Volume: calculated and measured

C10H5IO3 (P-1): calculated: r²SCAN+rVV10 11.26 Å³/atom | experiment: 11.69 Å³/atom (100 K, diffraction)
low-temperature LaIr2Si2: calculated: PET-OMat-S (machine-learned potential) 17.75 Å³/atom; GGA-PBE 17.79 Å³/atom; r²SCAN 17.66 Å³/atom; LDA 16.93 Å³/atom; SCAN 17.21 Å³/atom; optB88-vdW 17.95 Å³/atom; GGA-PBEsol 17.24 Å³/atom; MACE-MPA-0 (machine-learned potential) 17.77 Å³/atom | experiment: 17.18 Å³/atom (diffraction)
Cd2Mn3O8 (C2/m): calculated: r²SCAN+U 11.28 Å³/atom; r²SCAN 11.21 Å³/atom; GGA-PBEsol 11.08 Å³/atom; GGA-PBE 11.56 Å³/atom; PET-OMat-S (machine-learned potential) 11.86 Å³/atom; CHGNet 0.3.0 (machine-learned potential) 11.94 Å³/atom; LDA 10.72 Å³/atom; r²SCAN+rVV10 11.09 Å³/atom | experiment: 11.22 Å³/atom (diffraction)
C6H2Cl4 (P21/c): calculated: r²SCAN+rVV10 15.25 Å³/atom | experiment: 16.26 Å³/atom (270 K, diffraction)